Compound & Symmetry & System & lab value & Theory & Remark & Result \\
\hline
orthorhombic ZnO & Pnma & (100) slab, 8.5 Å thin film & ZnO (P63mc): ionisation energy 7.82 eV (photothreshold) & r2SCAN-L & - & ionization energy 5.68 eV \\
beta-InSe & - & - & band gap 1.27 eV (300 K, optical absorption) & HSE06 & - & theoretical widest DOS gap near the Fermi level E$_F$ 1.216 eV; theoretical highest occupied to lowest unoccupied eigenvalue gap 1.216 eV \\
hexagonal Au$_5$Ag & P$\bar{6}$m2 & Pt replacing Ag, 1-in-4 replacement & - & PBEsol & - & substitution energy 0.19 eV \\
tetragonal NbFeNiGa & I$\bar{4}$m2 & Pt replacing Fe, 1-in-8 replacement & - & PBEsol & - & lattice parameter a 3.867 Å; lattice parameter c 6.921 Å; average nearest-neighbor distance at the 12-coordinate dopant site 2.696 Å; relative variation of the volume per atom 1.636 % \\
inverse spinel NiFe$_2$O$_4$ & Imma & Au replacing Ni, 1-in-4 replacement & - & BEEF-vdW & doubtful: the moment doesn't fit the electron count, so bands are partly filled on this k-mesh & theoretical highest occupied to lowest unoccupied eigenvalue gap 0.000 eV \\
hexagonal Mg$_2$Ni$_3$As & P6$_3$/mmc & - & - & HISS & - & average DOS within approximately ±0.4 eV of the Fermi level 0.353 states/eV per atom \\
tetragonal Rb$_2$PdH$_2$ & I4/mmm & (001) slab, 12.7 Å thin film & - & PBEsol & - & theoretical minimum direct energy gap 1.271 eV \\
trigonal SrNi$_2$F$_6$ & P$\bar{3}$1m & Fe replacing Ni, 1-in-6 replacement & - & r2SCAN & - & total spin magnetic moment of the cell 14 Bohr magnetons; largest on-site spin moment 3.604 Bohr magnetons \\
orthorhombic MgOsO$_4$ & Cmmm & - & - & HSE12+SOC & doubtful & harmonic mean of the directional hole effective masses 1.448 m_0 \\
tetragonal Cd$_4$SnS$_5$ & I4/mmm & (110) slab, 10.9 Å thin film & - & HSE06 & - & ionization energy 4.79 eV \\
monoclinic Hf$_3$Ti$_2$Se$_{10}$ & C2/m & two-dimensional structure, 1-layer-thick film & - & r2SCAN+D3(BJ) & - & ionization energy 5.64 eV \\
orthorhombic TiSn$_3$O$_8$ & Immm & - & - & HSE06 & - & mean atomic volume 11.6 Å³ per atom \\